Simulation summary

When ScAlO₃ (R3c, No. 161) (under uniaxial strain of +2% in the [1-100] direction) is calculated with rigid-ion Morse (force field), the volume per atom is 10.1 A^3/atom. In experiments on unstrained ScAlO3 (Pnma), the volume is 9.30 Å³/atom (293 K, diffraction).
We ran LDA on MgGeO₂ (P4/nmm, No. 129) and found that its m_e* is 0.46 m₀.
When LuInGa₂O₆ (Cm, No. 8) is calculated with PBE, the volume per atom is 12.5 A^3/atom.
When CoFe (Cmmm, No. 65) is calculated with MEAM (force field), the structural energy difference relative to the Imma form is 5.45 meV per atom.
We ran PBE on TiAl3-type VPt₃ (cell parameters taken from VAl₃) and found that its theoretical band gap is 0.00 eV.
We ran LDA on MnS₂ (Pa-3, No. 205) and found that its volume per atom is 13.2 A^3/atom.
We ran PBEsol on ZrTaNb₂N₄ (R-3m, No. 166) (8 GPa) and found that its a is 3.101 Å, its unit-cell edge length c is 30.36 Å, its theoretical density is 10.13 g/cm3, its ⟨d_NN⟩ is 2.175 Å, its minimum first-shell coordination distance d_min of N is 2.153 Å and its maximum distance from N to its first-shell neighbors is 2.228 Å.
When La₂FeGaO₆ (R-3, No. 148) (cell parameters taken from La₂FeAlO₆) is calculated with r2SCAN, the maximum atom-resolved spin moment is 4.094 μ_B.
When ZnZrO₃ (R3c, No. 161) is calculated with PBE, the low-frequency dielectric constant is 40.6.
When RuCo₄Si₁₀ (C2/m, No. 12) (2 GPa) is calculated with WC, the density of states N(E) averaged over approximately E_F ± 0.4 eV is 0.318 states/eV per atom.
When γ-TiH (P4₂/mmc, No. 131) (2.5 GPa) is calculated with PBE, the volume per atom is 9.8 A^3/atom.
We ran PBE+D3(BJ) on PbHg2ZnTe4 (Amm2) (remark: doubtful: it includes the strain energy of another functional's geometry) and found that its energy relative to the ordered Pmm2 structure is 31.73 meV per atom.